Simulation summary

mixed-valence perovskite CsAuCl3
functional: DFT (r2SCAN)
calculated least direct gap: 0.83 eV

K2CuIn3Se6 (C2/c)
functional: PBE0
calculated least direct gap: 2.50 eV

rock-salt LaSe (Fm-3m), on the r2SCAN+rVV10 structure
functional: RPA
energy of formation: -2.1 eV/atom
experiment: formation enthalpy -398.5 kJ/mol, or -2.0651 eV/atom (298 K)

Cs2CuNbSe4 (Fddd), on the r2SCAN+rVV10 structure
functional: r²SCAN with spin-orbit coupling
calculated band gap: 1.9 eV

Be4B (P4/nmm)
functional: revPBE
energy of formation: 0.0 eV/atom
experiment: formation enthalpy -18.8 kcal/mol, or -0.163 eV/atom (298 K)

cubic KTaO3
functional: HSE06+D3
lattice constant a: 3.960 Å
experiment: a = 3.989 Å (cubic perovskite)

BiNbO4 (Pnna)
functional: revPBE
calculated band gap: 3.1 eV
experiment: optical gap 3.08 eV (at an unstated temperature, by diffuse reflectance, on a polycrystal)

FeAl2O4 (Fd-3m)
functional: revPBE
remark: in its own antiferromagnetic order
net moment: 0.0 μB/atom

NaCl-type TmAs
functional: B3LYP
energy of formation: -1.7 eV/atom
experiment: formation enthalpy -72.8 kcal/mol, or -1.58 eV/atom (NaCl structure)

rock-salt BaS
functional: PET-OMATPES (a learned potential that was trained on r²SCAN), at its own relaxed structure and not DFT's
volume: 33 Å³/atom
experiment: volume 32.58 Å³/atom (diffraction)

CoP (Pnma)
functional: r²SCAN+rVV10
energy of formation: -0.5 eV/atom
experiment: formation enthalpy -146 kJ/mol (298 K)

BaY2ZnO5 (Pnma)
functional: revPBE
remark: of the electrons alone, at long wavelengths
refractive index: 2.12
birefringence: 0.0232

NbRh3 (Pm-3m)
functional: vdW-DF2
bulk modulus: 202 GPa

LuNi2B2C (I4/mmm)
functional: r²SCAN+D4
longitudinal speed of sound: 6.07 km/s
transverse speed of sound: 3.13 km/s
Debye temperature: 472 K
experiment: Debye temperature 360 K (calorimetric, specific heat)

rhombohedral CrBr3
functional: revPBE
remark: it relaxed far from the starting structure
net moment: 0.8 μB/atom
experiment: saturation moment per atom 0.75 μB (BiI3 type, saturation magnetization, easy axis c)

diopside (CaMgSi2O6) (C2/c)
functional: DFT-LDA
static permittivity: 8
experiment: static permittivity 10 (diopside)

olivine LiFePO4, on the r2SCAN+U structure
functional: hybrid DFT (HSE06)
remark: on the structure from r²SCAN+U
electronic permittivity: 2.91

1T-TiSe2 (P-3m1)
functional: HSE06+D3
calculated band gap: 0.0 eV
experiment: band gap 0.08 eV (1T, normal state (1x1x1), 300 K, ARPES)

dolerophanite (Cu2O(SO4))
functional: PBE+D3
remark: in its own antiferromagnetic order
net moment: 0.0 μB/atom
experiment: CuS0.5O2.5 (alloy, C2/m): saturation moment per atom 0.0575 μB (along b, 1.5 K, neutron diffraction)

Cs2NaBiCl6 (Fm-3m)
functional: r²SCAN0
lattice constant a: 10.861 Å
experiment: a = 10.843 Å (298 K, diffraction)

Cs2W3O9(TeO3) (P63)
functional: DFT (PBEsol)
energy of formation: -2.1 eV/atom

tetradymite-type Sb2Te2Se (R-3m)
functional: DFT-LDA
longitudinal speed of sound: 3.42 km/s
transverse speed of sound: 1.99 km/s
Debye temperature: 207 K

jalpaite Ag3CuS2
functional: HSE06+D3
calculated band gap: 0.8 eV
experiment: band gap 1.05 eV (jalpaite, 298 K, direct)

CsBiGeS4 (P21/c)
functional: RPBE
calculated least direct gap: 2.42 eV